DFT results

We ran HSE06 hybrid DFT on MgB2O4 (I-4) and found that its volume is 8.2 Å³ per atom.
When TiRe4Si (Cmmm) is calculated with r2SCAN meta-GGA, the theoretical density is 16.07 g/cc, the cohesive energy Ec is 6.98 eV atom⁻¹ and the total density of states (TDOS) at EF is 0.26 per eV per atom.
When LuIn3O6 (P1, #1) is calculated with HSE06 hybrid DFT, the calculated band gap is 3.16 eV.
When Zr3NiSi3 (C2/m, #12) is calculated with r2SCAN meta-GGA, the theoretical density is 6.00 g/cc, the ΔE vs. competing phases is -4 meV per atom, the cohesive energy Ec is 6.07 eV atom⁻¹ and the total density of states (TDOS) at EF is 0.44 per eV per atom.
We ran r2SCAN meta-GGA on La6Bi8O21 (C2/m) and found that its formation energy from the elements is -2.34 eV atom⁻¹.
We ran r2SCAN meta-GGA on Sc3Ni5B2 (P4/mbm) and found that its bulk elastic modulus is 152 GPa.
We ran r2SCAN meta-GGA on the (10-11) surface of Mg6Ni13Rh3Si7 (R3m) (no spin) and found that its surface energy is 1.78 J/m2.
When CuTaO3 (R-3c, #167) is calculated with r2SCAN+rVV10, the formation energy from the elements is -2.28 eV atom⁻¹.
We ran HSE06 hybrid DFT on In5Al7O18 (Cm, #8) and found that its calculated smallest direct gap is 4.60 eV, its theoretical density is 5.13 g/cc and its ΔE vs. competing phases is 48 meV per atom.
When Ba2SrTi2O7 (I4/mmm, #139) is calculated with r2SCAN meta-GGA, the formation energy from the elements is -3.35 eV atom⁻¹.
We ran HSE06 hybrid DFT on TlCa5Ge9O24 (Cm, #8) and found that its formation energy from the elements is -2.06 eV atom⁻¹.
When V9Ru3Au4 (P4mm, #99) is calculated with r2SCAN meta-GGA, the formation energy from the elements is -0.19 eV atom⁻¹.
When Rh2GeAs (Pmn2_1, #31) is calculated with r2SCAN meta-GGA, the bulk elastic modulus is 178 GPa.
When KCuU2V2O12 (Pc, #7) is calculated with r2SCAN meta-GGA, the formation energy from the elements is -2.69 eV atom⁻¹.
We ran r2SCAN+rVV10 on CaP2O6N2H6 (P21/c) and found that its volume is 9.5 Å³ per atom.
We ran r2SCAN meta-GGA on the (100) surface of LaNdWO6 (I4_1cd, #110) and found that its surface energy is 0.92 J/m2.
When Na2LiGe3SeS5 (P-1, #2) is calculated with HSEsol, the volume is 23.7 Å³ per atom.
We ran r2SCANh on CuMg23Mo7ReN32 (P1, #1) and found that its calculated band gap is 2.08 eV.
When Ba4Hf3O9F2 (P4/nmm, #129) is calculated with r2SCAN+rVV10, the CBM effective mass is 2.02 m₀.
We ran G0W0 with spin-orbit coupling on LuAlS3 (P-3m1, #164) and found that its calculated band gap is 2.84 eV.
We ran rev-vdW-DF2 on ilmenite NaSbO3 and found that its volume is 13.3 Å³ per atom. In experiments on NaSbO3 (R-3), the volume is 12.92 Å³/atom (diffraction).
We ran r2SCAN meta-GGA on BaOs2Si2 (I4/mmm) and found that its formation energy from the elements is -0.47 eV atom⁻¹.
When ZnAl2GeAs4 (I-4, #82) is calculated with r2SCAN+rVV10, the theoretical density is 4.54 g/cc, the ΔE vs. competing phases is 16 meV per atom and the cohesive energy Ec is 3.58 eV atom⁻¹.
We ran r2SCAN meta-GGA on La3YS6 (C2/m) and found that its formation energy from the elements is -2.37 eV atom⁻¹.